Formula & Symmetry & System & Theory & Remark & Result & experiment \\
\hline
ordered Ga$_{0.375}$Al$_{0.625}$N & Cm, monoclinic & - & PBEsol & - & mean atomic volume 10.8 Å³ per atom & - \\
Ca$_{3}$Y$_{3}$Sn$_{2}$ & Pmmm, orthorhombic & - & rSCAN & - & DOS near E$_{F}$ (about ±0.2 eV) 0.925 states/eV per atom & - \\
GeSi2O6 & C2 & +0.5% biaxial strain in the (010) plane & PBEsol & - & theoretical E$_{g}$ (direct) 4.481 eV & - \\
Y$_{2}$CdZrO$_{6}$ & P2$_{1}$/c, monoclinic & - & MACE-MPA-0+D3(BJ) (machine-learned potential) & - & mean atomic volume 13.7 Å³ per atom & - \\
AgCrP$_{2}$Se$_{6}$ & - & sheet, uniaxial ΔL/L$_{0}$ = +3.6% along the in-plane direction orthogonal to a shortest lattice vector & PBEsol & - & total magnetic moment per atom 0.30 μB per atom & - \\
As & Pm$\bar{3}$m, cubic & - & RPBE+D3 & - & theoretical band gap E$_{g}$ 0.00 eV & As (amorphous): band gap = 1.18 eV (300 K) \\
ordered NbWS$_{0.5}$Se$_{3.5}$ & P3m1, trigonal & pressure: 4 GPa & GFN1-xTB (tight binding) & - & mean atomic volume 17.0 Å³ per atom & - \\
CsH2PO4 & P21/m & +3.38% shear strain between [001] and [010] & PBEsol & doubtful & directionally averaged hole effective mass (harmonic mean) 5.567 m_0 & - \\
Pd4InGa & P-6m2 & - & MACE-MPA-0 (machine-learned potential) & - & elastic tensor component C$_{44}$ 17.12 GPa & - \\
Cs2NaLaCl6 & P4/mmm & - & r2SCAN & - & lattice constant a 7.749 Å; lattice parameter c 5.601 Å; ρ 3.162 g cm⁻³; mean nearest-neighbour (NN) spacing 2.973 Å; shortest Cs–X distance (X in the first shell) 3.875 Å; maximum distance from Cs to its first-shell neighbors 3.918 Å & Cs2NaLaCl6 (elpasolite, Fm-3m): density = 3.26 g/cm³ (single crystal, Ce-doped) \\
Sb$_{3}$AlAs$_{4}$ & Pmm2, orthorhombic & same cell size and shape as In$_{3}$AlAs$_{4}$ & PBE & - & mean nearest-neighbour (NN) spacing 2.607 Å; average of the 4 shortest interatomic distances from the Sb site 2.784 Å & - \\
TiNbGe$_{2}$ & R$\bar{3}$m, rhombohedral & - & PBEsol & - & lowest ω$_{opt}$(Γ) (< 0 if imaginary) 170.1 cm^-1 & - \\
PtCu$_{2}$ & P$\bar{3}$m1, trigonal & - & revPBE & - & DOS near E$_{F}$ (about ±0.2 eV) 0.382 states/eV per atom; average electron speed at the Fermi level 7.926 10⁵ m/s & - \\
Na6Cl5Br & Cmmm & -0.5% biaxial strain in the (010) plane & r2SCAN & - & directionally averaged hole effective mass (harmonic mean) 1.399 m_0 & - \\
HfPtS$_{2}$Se$_{2}$ & Pm, monoclinic & - & r2SCAN+rVV10 & - & mean atomic volume 22.0 Å³ per atom & - \\
GeO$_{2}$ & C222$_{1}$, orthorhombic & under biaxial strain of -1% in the (001) plane & PBEsol & - & lattice constant a 4.984 Å; unit-cell edge length b 8.936 Å; lattice parameter c 8.659 Å; ρ 3.604 g cm⁻³; mean nearest-neighbour (NN) spacing 1.738 Å; shortest O–X distance (X in the first shell) 1.725 Å & unstrained GeO2 (tetragonal, P42/mnm): density = 6.229 g/cm³ \\
Ag$_{3}$AsSe$_{3}$ & R3c, rhombohedral & under biaxial strain of -3% in the (0001) plane & r2SCAN+D4 & - & electron band mass 0.37 m_0 & - \\
CoGe & Pm$\bar{3}$m, cubic & - & r2SCAN & - & DOS near E$_{F}$ (about ±0.2 eV) 0.283 states/eV per atom; average electron speed at the Fermi level 7.726 10⁵ m/s; spin polarization near the Fermi level 27.13 %; largest on-site spin moment 0.992 μB & - \\
BAs & P-6m2 & - & r2SCAN & doubtful: it includes the strain energy of another functional's geometry & E$_{f}$ 0.29 eV atom⁻¹ & - \\
VCr7Co4As12 & Pm & - & PBE & - & largest on-site spin moment 2.430 μB & - \\
Mo$_{6}$SnS$_{8}$ Chevrel phase & - & - & PET-OMat-S (machine-learned potential) & - & mean atomic volume 18.8 Å³ per atom & volume = 18.39 Å³/atom (diffraction) \\
ordered MnAs$_{0.25}$P$_{0.75}$ & P$\bar{6}$m2, hexagonal & - & LDA & - & DOS at E$_{F}$ 0.622 states/eV per atom; spin polarization near the Fermi level -19.58 %; largest on-site spin moment 2.636 μB & - \\
ordered Ge$_{0.9}$Si$_{0.1}$ & I$\bar{4}$m2, tetragonal & [100]–[001] shear strain: +2.25% & PBEsol & - & strain energy E$_{s}$ 2.182 meV/atom; τ$_{shear}$ 1.336 GPa & - \\
Li$_{4}$CaMgSi$_{2}$ & R3m, rhombohedral & under biaxial strain of +1% in the (0001) plane & PBEsol & - & lattice constant a 4.534 Å; lattice parameter c 24.24 Å; ρ 1.712 g cm⁻³; mean nearest-neighbour (NN) spacing 2.697 Å; shortest Ca–X distance (X in the first shell) 2.842 Å; maximum distance from Ca to its first-shell neighbors 3.325 Å & - \\
B27-TiB & - & +1% (001) biaxial strain, out-of-plane dimension fixed & LDA & - & DOS near E$_{F}$ (about ±0.2 eV) 0.509 states/eV per atom; strain energy E$_{s}$ 2.951 meV/atom; avg. in-plane stress (+ = tension) 5.867 GPa & - \\
B$_{4}$SbP$_{3}$ & P$\bar{4}$3m, cubic & under biaxial strain of +2% in the (110) plane & PBE+D3(BJ) & - & electron band mass 0.31 m_0 & - \\
GaAl$_{2}$As$_{3}$ & P3m1, trigonal & under biaxial strain of -2% in the (11$\bar{2}$0) plane & GFN1-xTB (tight binding) & - & mean atomic volume 21.9 Å³ per atom & - \\
HfSSe & P3m1, trigonal & +3% (0001) biaxial strain, out-of-plane dimension fixed & LDA & - & electron band mass 0.58 m_0 & - \\
rutile (TiO$_{2}$) & - & under biaxial strain of +1.5% in the (001) plane & PBE & - & mean atomic volume 10.9 Å³ per atom & unstrained TiO2 (P42/mnm): volume = 10.39 Å³/atom (300 K, diffraction) \\
epsilon-FeSi & P213 & - & MACE-MPA-0 (machine-learned potential) & - & mean atomic volume 10.7 Å³ per atom & - \\
zinc-blende CdS & - & [001]–[110] shear strain: +1.5% & Stillinger-Weber (force field) & - & strain energy E$_{s}$ 0.813 meV/atom; τ$_{shear}$ 0.697 GPa & - \\
HfTiN & Cmmm, orthorhombic & uniaxially strained by -3% along [010] & PBEsol & - & mean atomic volume 13.3 Å³ per atom & - \\